Computed values

We ran RS-DDH on a neutral sulfur-site vacancy (V_S) (next to 1 Mo and 2 W) in MoWS2Se2 [Pmm2] (24 atoms/cell) and found that its calculated widest gap near the Fermi level is 0.557 eV and its calculated gap between filled and empty levels is 0.557 eV. In experiments on MoWS2Se2 (alloy, P63/mmc), the optical gap is 1.74 eV (nanostructure, UV-Vis absorbance).
We ran HSE06 hybrid DFT on BiAuCaSe3 [P21/m] and found that its calculated smallest direct gap is 0.667 eV.
We ran DFT (PBEsol) on Fe5TaTi4 [P4/mmm] and found that its formation energy is -0.4 eV per atom.
When a (111)-oriented Rh6Hf2C surface [Fm-3m] (9.2 Å thick film) is calculated with r2SCAN meta-GGA, the work function is 5.2 eV.
We ran DFT (PBEsol) on the (110) surface of TiMnIrZn [F-43m] (8.5 Å film) and found that its magnetic moment is 0.6 μB per atom.
We ran mBEEF on the (001) surface of MgScNi [Cmcm] (9.4 Å film) (remark: doubtful: it includes the strain energy of another functional's geometry) and found that its surface energy is 1.3 J/m².
When aluminum substituting for platinum (Al_Pt) in PtRu2Sc3 [P-3m1] (substitution level 1/6) is calculated with HISS, the density of states within about 0.4 eV of the Fermi level is 0.319 states/eV per atom.
When Hg2CdSeTe2 [Cmc21] is calculated with HSE06 hybrid DFT, the calculated smallest direct gap is 0.455 eV.
When a (001)-oriented orthorhombic NbCaO3 surface (10.9 Å thick film) is calculated with r2SCAN meta-GGA, the density of states within about 0.2 eV of the Fermi level is 0.350 states/eV per atom.
When a (001)-oriented SiSn surface [Pnnm] (10.6 Å layer with hydrogen surface passivation) is calculated with HSE06 hybrid DFT, the distance between the film's outermost nuclei other than H is 8.444 Å and the shortest distance between two atoms other than H is 2.336 Å.
We ran DFT (PBEsol) on antimony substituting for selenium (Sb_Se) in ZnMgSeTe [R3m] (substitution level 1/7) and found that its net spin moment of the cell is 1 μB and its largest spin moment on one atom is 0.236 μB.
We ran r2SCAN meta-GGA on Ni3CoLa4O10 [P-1] and found that its calculated band gap is 0.6 eV.